DFT results

crystal & space group & system & method & result & measured \\
\hline
tetragonal MnFeNi2 & I-4m2 & - & DFT-PBE & lattice constant a 3.553 Å; lattice constant c 7.482 Å; density 8.022 g/cm³; mean distance to the nearest neighbour 2.512 Å; shortest distance between two atoms 2.512 Å & - \\
chalcopyrite lithium indium diselenide & - & - & DFT-PBEsol & lattice constant a 5.950 Å; lattice constant c 11.68 Å & a = 5.807, c = 11.81 Å (powder) \\
trigonal ordered In0.25Ga0.5Al0.25Sb & P3m1 & - & DFT-PBEsol & lattice constant a 4.391 Å; lattice constant c 14.49 Å; density 5.275 g/cm³; mean distance to the nearest neighbour 2.679 Å; shortest distance between two atoms 2.662 Å & - \\
tetragonal aluminum arsenate & I-4 & - & DFT-PBEsol & lattice constant a 5.108 Å; lattice constant c 7.561 Å; density 2.793 g/cm³; mean distance to the nearest neighbour 1.711 Å; mean distance from As to its 4 nearest neighbours 1.700 Å & AlAsO4 (alarsite, P3121): density 3.32 g/cm³ \\
pyrite-type tin dioxide & - & Sb atom occupying a Sn lattice site, sublattice concentration 1/8 & DFT-PBEsol & lattice constant a 5.144 Å; mean distance from the doped site to its 6 nearest neighbours 2.062 Å; change in volume per atom 1.541 % & - \\
monoclinic Mo3S4Se2 & Cm & - & PBE+D3(BJ) & lattice constant a 16.58 Å; lattice constant b 3.195 Å; lattice constant c 6.415 Å; density 5.831 g/cm³; mean distance to the nearest neighbour 2.425 Å; β of the conventional cell 105.8 ° & - \\
rhombohedral Ge2Si5 & R-3m & Ga atom occupying a Ge lattice site (next to 1 Ge and 3 Si), Ga doping level: 25% & DFT-PBEsol & lattice constant a 3.876 Å; lattice constant c 67.05 Å; mean distance from the doped site to its 4 nearest neighbours 2.426 Å; change in volume per atom 0.191 % & - \\
hexagonal TaMo2SnS8 & P-6m2 & - & PBE+D3(BJ) & lattice constant a 3.296 Å; lattice constant c 23.87 Å; density 5.529 g/cm³; mean distance to the nearest neighbour 2.465 Å; mean distance from S to its 3 nearest neighbours 2.465 Å & - \\
gallium antimonide & - & - & DFT-PBEsol & lattice constant a 6.113 Å & a = 6.095 Å (zincblende, 77 K) \\
tetragonal Ti4NiAl11 & P4mm & Si atom occupying an Al lattice site (site 3 of 7), Si doping level: 9.09% & DFT-PBE & lattice constant a 3.867 Å; lattice constant c 16.33 Å; mean distance from the doped site to its 12 nearest neighbours 2.789 Å; change in volume per atom -1.490 % & - \\
hexagonal MnVC2 & P-6m2 & - & DFT-PBEsol & lattice constant a 2.685 Å; lattice constant c 5.283 Å; density 6.541 g/cm³; mean distance to the nearest neighbour 2.009 Å; shortest distance between two atoms 1.980 Å & - \\
lonsdaleite (C) & P63/mmc & - & DFT-PBE & lattice constant a 2.513 Å; lattice constant c 4.182 Å; density 3.488 g/cm³; mean distance to the nearest neighbour 1.543 Å; shortest distance between two atoms other than H 1.543 Å & a = 2.49, c = 4.144 Å (diffraction); C (hexagonal, P63/mmc): density 2.26 g/cm³ (293 K) \\
trigonal ordered Cd0.5Zn0.5S0.5Se0.5 & P3m1 & Br atom occupying a Se lattice site (next to 3 Cd and 1 Zn), sublattice concentration 1/8 & DFT-PBE & lattice constant a 4.110 Å; lattice constant c 13.81 Å; mean distance from the doped site to its 4 nearest neighbours 2.814 Å; change in volume per atom 1.659 % & - \\
triclinic GaAl6PAs6 & P1 & - & DFT-PBEsol & lattice constant a 3.996 Å; lattice constant b 6.917 Å; lattice constant c 11.97 Å & - \\
orthorhombic NbTiO4 & Cmmm & - & DFT-PBEsol & lattice constant a 6.620 Å; lattice constant b 6.755 Å; lattice constant c 2.956 Å; density 5.144 g/cm³; mean distance to the nearest neighbour 1.982 Å; shortest distance between two atoms 1.970 Å & - \\
monoclinic Sb2SeSTe & P2/m & Pb atom occupying a Sb lattice site (next to 2 S, 1 Se and 3 Te), sublattice concentration 1/16 & PBE+D3(BJ) & lattice constant a 7.053 Å; lattice constant b 4.057 Å; lattice constant c 9.742 Å; mean distance from the doped site to its 6 nearest neighbours 3.080 Å; change in volume per atom 0.017 % & - \\
monoclinic ordered Sb2Se0.5Te2.5 & C2/m & - & r2SCAN+D3(BJ) & lattice constant a 20.66 Å; lattice constant b 4.234 Å; lattice constant c 7.331 Å; density 6.280 g/cm³; mean distance to the nearest neighbour 2.999 Å; β of the conventional cell 96.72 ° & - \\
orthorhombic ordered Hf0.5Ti0.5GeO4 & Pmm2 & - & PBE+D3(BJ) & lattice constant a 3.069 Å; lattice constant b 3.681 Å; lattice constant c 11.88 Å & - \\
hexagonal NbW2SnS8 & P-6m2 & Se atom occupying a S lattice site (site 2 of 4), sublattice concentration 1/24 & r2SCAN+rVV10 & lattice constant a 3.317 Å; lattice constant c 24.72 Å; mean distance from the doped site to its 3 nearest neighbours 2.594 Å; change in volume per atom 0.648 % & - \\
rhombohedral silver cobalt oxide & R-3m & - & DFT-PBEsol & lattice constant a 2.843 Å; lattice constant c 18.34 Å; density 7.716 g/cm³; mean distance to the nearest neighbour 1.948 Å; shortest distance between two atoms 1.895 Å & a = 2.873, c = 18.336 Å (3-layer polytype, powder) \\
BiSb3Se2Te4 & Pm & - & PBE+D3(BJ) & lattice constant a 7.312 Å; lattice constant b 4.217 Å; lattice constant c 10.06 Å; density 6.856 g/cm³; mean distance to the nearest neighbour 2.942 Å; β of the conventional cell 104.0 ° & - \\
trigonal TaSiC2 & P3m1 & P atom occupying a C lattice site (next to 3 Si and 1 Ta), P doping level: 25% & DFT-PBEsol & lattice constant a 3.275 Å; lattice constant c 5.884 Å; mean distance from the doped site to its 4 nearest neighbours 2.276 Å; change in volume per atom 12.06 % & - \\
tetragonal ordered Mg0.5Zn0.5Te & P-4m2 & Cl atom occupying a Te lattice site, sublattice concentration 1/16 & DFT (r2SCAN) & lattice constant a 4.447 Å; lattice constant c 6.317 Å; mean distance from the doped site to its 4 nearest neighbours 2.827 Å; change in volume per atom 0.498 % & - \\
WMoS2Te2 & Pm & - & PBE+D3(BJ) & lattice constant a 5.975 Å; lattice constant b 3.297 Å; lattice constant c 13.05 Å; density 7.789 g/cm³; mean distance to the nearest neighbour 2.521 Å; β of the conventional cell 96.29 ° & - \\
tetragonal BiSi2NbO8 & I-4m2 & - & DFT-PBE & lattice constant a 6.881 Å; lattice constant c 6.013 Å & - \\
rhombohedral LiInTi2O6 & R3 & - & DFT-PBEsol & lattice constant a 5.101 Å; lattice constant c 14.26 Å & - \\
trigonal Zr6FeTe2 & P31m & - & DFT (r2SCAN) & lattice constant a 7.809 Å; lattice constant c 3.604 Å & - \\
rhombohedral Ga3Al2NP4 & R3m & - & DFT-PBEsol & lattice constant a 3.735 Å; lattice constant c 45.57 Å; density 3.628 g/cm³; mean distance to the nearest neighbour 2.221 Å; shortest distance between two atoms 1.884 Å & - \\
trigonal Co2NiSi6 & P-3m1 & - & DFT-PBEsol & lattice constant a 3.774 Å; lattice constant c 9.192 Å & - \\
rhombohedral InCdAlO4 & R3m & - & DFT-PBE & lattice constant a 3.358 Å; lattice constant c 27.21 Å; density 5.964 g/cm³; mean distance to the nearest neighbour 2.016 Å; mean distance from In to its 6 nearest neighbours 2.217 Å & - \\
trigonal YScGaN3 & P3m1 & Ca atom occupying a Sc lattice site, sublattice concentration 1/4 & DFT-PBEsol & lattice constant a 3.255 Å; lattice constant c 7.739 Å; mean distance from the doped site to its 6 nearest neighbours 2.360 Å; change in volume per atom 2.224 % & - \\
trigonal Ti3CN2 & P-3m1 & - & DFT-PBEsol & lattice constant a 2.995 Å; lattice constant c 7.332 Å; density 5.354 g/cm³; mean distance to the nearest neighbour 2.109 Å; shortest distance between two atoms 2.103 Å & - \\